Simulation summary

vdW-DF2 gives Sc3BiO [Pm-3m] a lowest q = 0 optical phonon frequency ν_opt (minus sign if imaginary) of 100.6 cm^-1.
PET-OMAD-S+D3(BJ) (machine-learned potential) predicts that orthorhombic TaNb2VN4 [No. 25] has a lowest q = 0 optical phonon frequency ν_opt (minus sign if imaginary) of 176.8 cm^-1.
HSE06 predicts that LiHfRhSn [F-43m] has a lowest q = 0 optical phonon frequency ν_opt (minus sign if imaginary) of 156.6 cm^-1.
MACE-MPA-0+D3(BJ) (machine-learned potential) predicts that triclinic C6H12N2S4 [No. 2] (pressurized to 2 GPa) (remark: doubtful: it relaxed to a cell whose proportions differ from the given one's by over 8%) has a lowest q = 0 optical phonon frequency ν_opt (minus sign if imaginary) of 45.09 cm^-1.
PBEsol predicts that monoclinic Hf2V [No. 12] has a lowest q = 0 optical phonon frequency ν_opt (minus sign if imaginary) of 17.23 cm^-1.
rVV10 gives rhombohedral Si6H12N3OP [No. 160] a lowest q = 0 optical phonon frequency ν_opt (minus sign if imaginary) of 26.28 cm^-1.
r2SCAN+D3(BJ) gives triclinic C2F6Hg2O6S2 [No. 2] (pressurized to 1.5 GPa) a lowest q = 0 optical phonon frequency ν_opt (minus sign if imaginary) of 39.92 cm^-1.
EAM (force field) predicts that orthorhombic Ni2CuTi5 [No. 44] has a lowest q = 0 optical phonon frequency ν_opt (minus sign if imaginary) of 114.5 cm^-1.
MACE-MPA-0 (machine-learned potential) gives hexagonal Ta6FeSb2 [No. 189] a lowest q = 0 optical phonon frequency ν_opt (minus sign if imaginary) of 53.12 cm^-1.
r²SCAN gives Li4SnS4 [I-42m] a lowest q = 0 optical phonon frequency ν_opt (minus sign if imaginary) of 98.07 cm^-1.
PET-MAD-S 1.6 (machine-learned potential) gives orthorhombic PbSn2HgSe4 [No. 65] a lowest q = 0 optical phonon frequency ν_opt (minus sign if imaginary) of -63.18 cm^-1.
SevenNet-l3i5 (machine-learned potential) gives BaPrAlO4 [I4mm] (remark: doubtful: it relaxed to a cell whose proportions differ from the given one's by over 8%) a lowest q = 0 optical phonon frequency ν_opt (minus sign if imaginary) of 99.21 cm^-1.
PBEsol gives tetragonal TaNb6 [No. 139] a lowest q = 0 optical phonon frequency ν_opt (minus sign if imaginary) of 28.21 cm^-1.
r²SCAN predicts that tetragonal FePdNi6 [No. 123] has a lowest q = 0 optical phonon frequency ν_opt (minus sign if imaginary) of 132.8 cm^-1.
PBEsol gives orthorhombic Au4Li3 [No. 71] a lowest q = 0 optical phonon frequency ν_opt (minus sign if imaginary) of 36.36 cm^-1.
SevenNet-l3i5 (machine-learned potential) predicts that Rh5NiAl6 [Cmmm] has a lowest q = 0 optical phonon frequency ν_opt (minus sign if imaginary) of 88.46 cm^-1.
SevenNet-l3i5 (machine-learned potential) predicts that MgCd4STe4 [I-4m2] has a lowest q = 0 optical phonon frequency ν_opt (minus sign if imaginary) of 27.91 cm^-1.
GFN1-xTB (tight binding) gives tetragonal W8Re [No. 139] a lowest q = 0 optical phonon frequency ν_opt (minus sign if imaginary) of 75.59 cm^-1.
MACE-MPA-0 (machine-learned potential) predicts that orthorhombic OsP4 (osmium tetraphosphide) [No. 20] has a lowest q = 0 optical phonon frequency ν_opt (minus sign if imaginary) of 114.3 cm^-1.
PET-OMat-S (machine-learned potential) predicts that tetragonal ordered Mg0.5Cd0.25Hg0.25Te [No. 82] has a lowest q = 0 optical phonon frequency ν_opt (minus sign if imaginary) of 31.75 cm^-1.
PBEsol gives hexagonal Nb2CrFe3 [No. 194] a lowest q = 0 optical phonon frequency ν_opt (minus sign if imaginary) of 99.28 cm^-1.
PBEsol predicts that Pt4Zn3Al [I4/mmm] has a lowest q = 0 optical phonon frequency ν_opt (minus sign if imaginary) of 71.02 cm^-1.
PBEsol predicts that tetragonal Sr2SiO4 (distrontium silicate) [No. 139] has a lowest q = 0 optical phonon frequency ν_opt (minus sign if imaginary) of 146.5 cm^-1, an ε∞ (isotropic average) of 3.851, a directionally averaged long-wavelength refractive index of 1.962 and an optical birefringence (extraordinary minus ordinary) of -0.011. When Sr2SiO4 (P21/c) is measured, the refractive index is 1.732 (at 589 nm, middle principal value, immersion).
GFN1-xTB (tight binding) gives tetragonal Ge5C3 [No. 115] a lowest q = 0 optical phonon frequency ν_opt (minus sign if imaginary) of -848.4 cm^-1.
HSE06 gives rhombohedral Co4Al3Si [No. 146] a lowest q = 0 optical phonon frequency ν_opt (minus sign if imaginary) of 162.7 cm^-1.
PET-OMAD-S (machine-learned potential) gives tetragonal NaBe4As3 [No. 123] a lowest q = 0 optical phonon frequency ν_opt (minus sign if imaginary) of 65.09 cm^-1.
SevenNet-l3i5 (machine-learned potential) gives tetragonal Fe5B2Ga [No. 140] a lowest q = 0 optical phonon frequency ν_opt (minus sign if imaginary) of 110.5 cm^-1.
PET-OMat-S (machine-learned potential) predicts that tetragonal PtNi2Cu2Al5 [No. 99] has a lowest q = 0 optical phonon frequency ν_opt (minus sign if imaginary) of 60.49 cm^-1.
EAM (force field) predicts that tetragonal Fe4Pt5Ni [No. 123] has a lowest q = 0 optical phonon frequency ν_opt (minus sign if imaginary) of 41.08 cm^-1.
HSE06 gives tetragonal ordered Pd2AgMg0.5Zn0.5 [No. 123] a lowest q = 0 optical phonon frequency ν_opt (minus sign if imaginary) of 84.85 cm^-1.
WC predicts that cubic Cd3In [No. 221] (+2.4% equibiaxial strain in (001), other strain components zero) has a lowest q = 0 optical phonon frequency ν_opt (minus sign if imaginary) of 53.17 cm^-1.
PBEsol predicts that tetragonal Cu2NiSn [No. 123] (uniaxial strain ∥ [110]: -4.5%, transverse dimensions constant) has a lowest q = 0 optical phonon frequency ν_opt (minus sign if imaginary) of 128.8 cm^-1.